Computed values

LiAl(PO4)(OH) in P-1
functional: r2SCAN+D4
E_f: -2.59 eV atom⁻¹

ThOSe in P4/nmm
functional: r2SCANh
E_f: -3.28 eV atom⁻¹

orthorhombic Cs2ZnSn3Se8 in P2_12_12_1
functional: r2SCAN meta-GGA
a-axis length: 7.913 Å
lattice parameter b: 13.044 Å
lattice constant c: 18.622 Å
measured: a = 7.815, b = 12.653, c = 18.375 Å (293 K, diffraction, on the paper's own axes)

B31 rhodium germanide
functional: r2SCAN-L
volume: 15.4 Å3/atom
measured: volume = 15.01 Å³/atom (diffraction)